Computed values

## Br2Ti (Fm-3m, No. 225)
r2SCAN results
volume: 25 Å3/atom

## TaW2Mo2 (Cm)
PBE results
electronic DOS in a window of about ±0.2 eV centered on the Fermi energy: 0.423 states/eV per atom

## ordered WS0.5Se0.5Te (P3m1, No. 156), ε_biax = +3% in the (0001) plane
SevenNet-0+D3(BJ) (machine-learned potential) results
softest optical mode frequency at q = 0 (negative if unstable): 14.75 cm⁻¹

## AlC4Hf6Si (P-6m2, No. 187), using the Ti6AlSiC4 cell parameters
optB88-vdW results
electronic DOS in a window of about ±0.4 eV centered on the Fermi energy: 0.242 states/eV per atom

## CdCl2-type Cl2Ni (R-3m, No. 166)
LDA (VWN)+U results
maximum local spin moment: 1.683 Bohr magnetons
experimental value: ordered moment 2.11 μB (for Ni)

## InGaAl2Se6 (R3), +1% uniaxial strain along [11-20]
PBEsol results
volume: 22 Å3/atom

## cubic KO3Ta, -4.5% axial strain in the [111] direction
PBE results
average electronic part of the relative permittivity: 5.496
static refractive index n(0) averaged over directions: 2.344
optical anisotropy Δn (ne − no): -0.047
experimental value: unstrained KO3Ta (Pm-3m): electronic permittivity 4.3 (single crystal, infrared reflectivity); unstrained KO3Ta (cubic, Pm-3m): refractive index 2.24 (single crystal, at 623 nm)

## H2V (Fm-3m, No. 225), using the TiH2 cell parameters
WC results
electronic DOS in a window of about ±0.2 eV centered on the Fermi energy: 0.579 states/eV per atom
average Fermi velocity: 2.987 10⁵ m/s
maximum local spin moment: 0.000 Bohr magnetons

## Fe3MnNi12 (P4/mmm, No. 123), ε_biax = +1.6% in the (001) plane
PBEsol results
electronic DOS in a window of about ±0.4 eV centered on the Fermi energy: 0.848 states/eV per atom
spin polarization near the Fermi level: -39.77 %
maximum local spin moment: 3.176 Bohr magnetons
strain energy: 4.605 meV atom⁻¹
avg. in-plane stress (+ = tension): 4.166 GPa

## BaSnTe2 (R-3m, No. 166)
MACE-MPA-0 (machine-learned potential) results
formation energy: -1.0 eV atom⁻¹

## ordered Y2Al0.5Ga0.5N3 (Cm, No. 8)
PBE results
electron band mass: 0.29 m0

## CaSO4 (F-43m), at 3 GPa
SCAN results
remark: doubtful: the differences between the cells may be largely numerical noise or rounding
hole effective mass (harmonic mean over directions): 3.760 m0

## FO6RbV3 (R-3, No. 148)
PBE+U results
net magnetization: 0.3 μB/atom

## C2MoTa (R-3m, No. 166)
r2SCAN results
electronic DOS in a window of about ±0.2 eV centered on the Fermi energy: 0.431 states/eV per atom
average Fermi velocity: 5.876 10⁵ m/s

## AlLaO6PbTi (P42/mmc, No. 131), ε_biax = -3% in the (001) plane
LDA results
hole effective mass (harmonic mean over directions): 0.692 m0

## CdGeSb2Te5 (P3m1, No. 156)
rev-vdW-DF2 results
formation energy: -0.2 eV atom⁻¹

## Ag2ClF (P4/mmm, No. 123)
PET-MAD-S 1.6 (machine-learned potential) results
volume: 18 Å3/atom

## TiPtSi (Pnma)
PBEsol results
volume: 15 Å3/atom

## Ge11Sn (Cm, No. 8)
PET-OMAD-S (machine-learned potential) results
G_VRH: 35.38 GPa
E_VRH: 88.62 GPa
ν (Hill average): 0.252
empirically predicted hardness HV: 5.342 GPa
longitudinal wave speed cL in a polycrystal: 4.471 km/s
aggregate shear-wave velocity VS: 2.573 km/s

## trigonal Te (P3121), +1.5% biaxial strain in the (10-10) plane
r2SCAN+rVV10 results
remark: without LO-TO splitting
ω_max(Γ): 136 cm⁻¹
experimental value: unstrained Te (P3221): highest zone-centre phonon 142 cm⁻¹ (Raman)

## AlMn3Ni4 (Im-3m, No. 229)
PBEsol results
lattice constant a: 5.732 Å
volumetric mass density: 7.522 g/cc
mean nearest-neighbour distance: 2.482 Å

## B11 AgTi (P4/nmm, No. 129)
PBEsol results
electronic DOS in a window of about ±0.2 eV centered on the Fermi energy: 0.495 states/eV per atom

## L12 Ni3Pd (Pm-3m)
r2SCAN results
net magnetization: 0.6 μB/atom
experimental value: Ni0.75Pd0.25 (alloy, Fm-3m): saturation moment per atom 0.59 μB

## CN2Zr3 (C2/m, No. 12)
PBE results
electronic DOS in a window of about ±0.4 eV centered on the Fermi energy: 0.293 states/eV per atom